Calculated properties

Crystal; Space group; System; lab value; Theory; Remark; Calculated min. direct gap [eV]
2H delafossite copper indium oxide; -; -; -; HSE06 hybrid DFT; -; 2.650
FeSi-type ruthenium monosilicide; P2_13; -; band gap 0.31 eV (activated resistivity); GW (G0W0@PBE); doubtful: the step to a band edge, which was taken from another method's bands, may not hold here; 0.395
w-boron nitride; -; -; BN (hexagonal layered, P63/mmc): smallest direct gap 6.36 eV (film, 300 K, photocurrent excitation spectroscopy); PW91; -; 8.360
ordered In0.75Al0.25P; Amm2; -; In0.75Al0.25P (alloy, P63mc): band gap 2.05 eV (nanostructure, 300 K, cathodoluminescence); HSE06+D3(BJ); -; 1.785
hafnium oxide; P4_2/mnm; keeping the NbO2 lattice; unstrained HfO2 (phase not stated): smallest direct gap 5.9 eV; DFT (PBE); -; 3.314
NaLaSn2O6; Fm-3m; -; -; HSE06 hybrid DFT; -; 3.386
Sr3MgPtO6; R-3c; under uniaxial strain of +1.6% in the [1-100] direction; -; HSE06@PBE; -; 4.561
YTlBr4; Cmmm; uniaxial ε_[001] = +2.25%, ε⊥ = 0; -; HSE06@PBE; -; 4.108
zinc-blende ZnTe; -; -; band gap 2.25 eV (sphalerite, at Γ); DFT (PBE); -; 0.995
aluminum chloride; R-3; keeping the FeCl3 lattice; -; HSE06 hybrid DFT; -; 6.285
Ga2AlPAs2; I-4m2; -; -; DFT-LDA; -; 1.292
scandium niobate; P-4m2; -; ScNbO4 (monoclinic wolframite-type, P2/c): band gap 4.8 eV (powder, UV-vis diffuse reflectance); GW (G0W0@PBE); -; 3.221
wurtzite beryllium sulfide; -; at p = 20 GPa; -; GW (G0W0@LDA); -; 6.728
Sb2STe2; R3m; at p = 3 GPa; -; GW (G0W0@PBE); doubtful: the step to a band edge, which was taken from another method's bands, may not hold here; 0.278
tetragonal YOCl; P4/nmm; +1.12% shear strain between [001] and [100]; -; HSE06 hybrid DFT; -; 6.532
ordered AlP0.5As0.5; P3m1; -; -; GW (G0W0@PBE); -; 2.570